compound, space group, functional, mean atomic volume [Å^3/atom], measured
C48H20Cl4, P-1, rVV10, 10.3, "volume 10.75 Å³/atom (200 K, diffraction)"